[PET-OMat-S (machine-learned potential)] KGdTe2 (space group #166), -0.8% strain applied along the [0001] axis: cell volume per atom = 37 A^3/atom; vs lab value: unstrained KGdTe2 (R-3m): volume = 35.66 Å³/atom (diffraction)